First-principles data

BEEF-vdW run on Fe3As in P6_3/mmc, (0001) surface, 10.5 Å film finished: work function = 4.57 eV
SCAN+rVV10 run on WMoS2Te2 in P2/m, sheet, 2 layers finished: electron affinity = 4.90 eV
DFT (PBEsol) run on CaZn3In4N4 in I4mm finished: energy of formation = 0.15 eV/atom
HSE06 hybrid DFT run on Zn3V2O8 in Cmce, Fe substituting for V, 1 in 4 finished: calculated widest gap near the Fermi level = 2.270 eV, calculated gap between filled and empty levels = 2.270 eV, net spin moment of the cell = 3 μB, largest spin moment on one atom = 2.378 μB; vs observed: undoped Zn3V2O8 (Cmce): band gap 2.96 eV (powder, UV-vis absorption edge with integrating sphere)
DFT (PBEsol) run on SrMgZn2F8 in Cmmm finished: volume = 13.1 Å³/atom
HSE06 hybrid DFT run on TiNbSi in P-62m (remark: doubtful: it includes the strain energy of another functional's geometry) finished: energy of formation = -0.78 eV/atom
DFT (PBEsol) run on Ga2Al2PAs3 in Cm, V_Al^× (next to 2 As and 2 P), 32-atom cell, from the pure elements finished: defect formation energy = 4.17 eV
HSE03 run on orthorhombic calcium zirconium trioxide in Pnma, (001) surface, 11.1 Å film finished: calculated smallest direct gap = 5.207 eV
r2SCAN meta-GGA run on Zr3Ti3GeSi2 in P-62m, (10-10) surface, 6.1 Å film finished: density of states within about 0.2 eV of the Fermi level = 1.386 states/eV per atom
HSE06 hybrid DFT run on α-Al2O3 in R-3c, Mn substituting for Al, 1 in 16 (remark: doubtful: it includes the strain energy of another functional's geometry) finished: substitution energy = 3.83 eV
PET-MAD-S 1.6 (machine-learned potential) run on TiPdGe in F-43m, neutral Ti-on-Ge antisite, 24-atom cell, from the pure elements finished: defect formation energy = 2.89 eV
r2SCAN meta-GGA run on Y4GaTeSe2 in P2/m, V_Se^× (site 2 of 2), 32-atom cell, from the pure elements finished: defect formation energy = 4.80 eV
HSE06 hybrid DFT run on Sr3NbTi2O9 in P-3m1, V_O^× (next to 2 Ti), 30-atom cell, from the pure elements (remark: doubtful: it includes the strain energy of another functional's geometry) finished: defect formation energy = 6.38 eV
HSE06 hybrid DFT run on LaPd6Te2 in I4mm, (100) surface, 4.1 Å film finished: calculated band gap = 0.00 eV
r2SCAN meta-GGA run on PbCdZn2Se4 in I-4, (100) surface, 9.2 Å film finished: calculated band gap = 2.43 eV
rev-vdW-DF2 run on TiNbSi2As2 in P4mm, V_As^× (next to 4 As, 4 Nb and 1 Ti), 24-atom cell, from the pure elements (remark: doubtful: it includes the strain energy of another functional's geometry) finished: defect formation energy = 3.04 eV
r2SCAN+D3(BJ) run on ZrMo2Se4Te2 in Cm, sheet, 1 layer (remark: doubtful) finished: ionization energy = 5.14 eV
DFT (PBEsol) run on ZrNb2Al in P4/mmm, Sn substituting for Al, 1 in 8 finished: substitution energy = -0.22 eV
LAK run on tantalum digermanide (TaGe2) in Fmmm finished: density of states within about 0.4 eV of the Fermi level = 0.251 states/eV per atom
MACE-MPA-0 (machine-learned potential) run on Sr2ScZrO6 in P2_1/c, (010) surface, 5.8 Å film finished: surface energy = 0.71 J/m2
DFT (PBEsol) run on ThSi2-type YSi2 in I41/amd finished: volume = 18.7 Å³/atom; vs observed: YSi2 (P6/mmm): volume 17.53 Å³/atom (diffraction)
HSE06 hybrid DFT run on V5Cr in P6_3/mmc, (10-10) surface, 12.8 Å film finished: work function = 4.09 eV
BEEF-vdW run on Zr4AuGe in P4/mcc finished: density of states within about 0.4 eV of the Fermi level = 0.986 states/eV per atom
DFT (PBEsol) run on Cu2Al3 in P-3m1, Zn_Cu, 1 in 12 finished: substitution energy = 1.10 eV
r2SCAN meta-GGA run on ZrCoBC, (100) film, about 10 Å thick (on the ordered crystal's own axes), with Pt for the outermost Co finished: work function = 4.55 eV
HSE06 hybrid DFT run on Ge2O3, neutral Ge vacancy (3-fold site) in a sheet, 30-atom cell finished: calculated widest gap near the Fermi level = 4.912 eV, calculated gap between filled and empty levels = 4.912 eV
r2SCAN meta-GGA run on Cu4Ga3FeS8 in C2 finished: energy of formation = -0.67 eV/atom
r2SCAN meta-GGA run on NaGeBiTe3 in P3m1, (11-20) surface, 8.6 Å film finished: surface energy = 0.26 J/m2
HSE06 hybrid DFT run on dimagnesium tricarbide (Mg2C3) in C2/m, N_C (5-fold site), 1 in 36 finished: calculated widest gap near the Fermi level = 1.958 eV, calculated gap between filled and empty levels = 0.000 eV
r2SCAN meta-GGA run on Ni8Ge in I4/mmm, Fe_Ni (next to 1 Ge and 11 Ni), 1 in 24 finished: substitution energy = -0.22 eV
r2SCAN meta-GGA run on Ge2C in I4_1/amd, (110) surface, 14.7 Å film finished: work function = 5.13 eV
M06-2X run on Fr2TlRhF6 in Fm-3m, Pb_Tl, 1 in 4 (remark: doubtful) finished: calculated widest gap near the Fermi level = 2.843 eV, calculated gap between filled and empty levels = 2.843 eV